vdW-DF3-opt2 predicts that PdCrO2 delafossite has an a-axis lattice constant of 2.887 Å and a lattice parameter c of 18.316 Å. Measurements on PdCrO2 (R-3m) find a = 2.923, c = 18.093 Å (delafossite, 300 K, hexagonal setting, synchrotron X-ray powder diffraction).
PBEsol predicts that goslarite (ZnSO4·7H2O) has an a-axis lattice constant of 6.647 Å, a length of lattice vector b of 11.800 Å and a lattice parameter c of 11.958 Å.